Calculated properties

intermetallic CaCoTlIn3 (space group Pmma) was studied in GGA-PBE, where its volume per atom equals 23.4 A^3/atom.
Within MACE-MPA-0 (machine-learned potential), Fe3Ge5HfMn3Si (space group P2) is found to have a volume per atom of 13.8 A^3/atom.
Within r²SCAN, β-Si3N4 (space group P63/m) is found to have a volume per atom of 10.4 A^3/atom. As measured, Si3N4 (P63/m) has a volume of 10.39 Å³/atom (150 K, diffraction).
γ-TiH (space group P42/mmc) was studied in PET-OMAD-S (machine-learned potential), where its volume per atom equals 9.8 A^3/atom.